compound & symmetry & functional & result & measured \\
\hline
BaMoF₇ & No. 11 & r2SCAN+U & magnetisation 0.090 T & - \\
Ni₄Pt₅Ag & No. 123 & DFT (r2SCAN) & magnetisation 0.46 T; spin polarisation at Fermi level -57 % & - \\
MnAlIrO6 & P-31c & r2SCAN+U & magnetisation 0.14 T; spin polarisation at Fermi level 97 % & - \\
LaCr₂AmO₆ & No. 26 & r2SCAN+U & magnetisation 0.60 T & - \\
Rb₄CoSi₂O₇ & No. 2 & r2SCAN+U & magnetisation 0.13 T & - \\
TaWNi₁₄ & No. 123 & DFT (r2SCAN) & magnetisation 0.25 T; spin polarisation at Fermi level -79 % & - \\
Li₂Cr(PO₄)₂ & No. 9 & r2SCAN+U & magnetisation 0.15 T & - \\
Mn₃FeIr₁₂ & No. 123 & DFT (r2SCAN) & magnetisation 0.045 T; spin polarisation at Fermi level -9 % & - \\
BaMg2IrIn & P4/mmm & DFT (r2SCAN) & magnetisation 0.019 T; spin polarisation at Fermi level 32 % & - \\
UCoSn & P-62m & DFT (r2SCAN) & magnetisation 0.42 T; spin polarisation at Fermi level 60 % & saturation moment per atom = 0.4033 μB \\
KGdThTe₆ & No. 38 & r2SCAN+rVV10 & magnetisation 0.25 T & - \\
CsBeCrTe₃ & No. 63 & r2SCAN+rVV10 & magnetisation 0.19 T; spin polarisation at Fermi level 73 % & - \\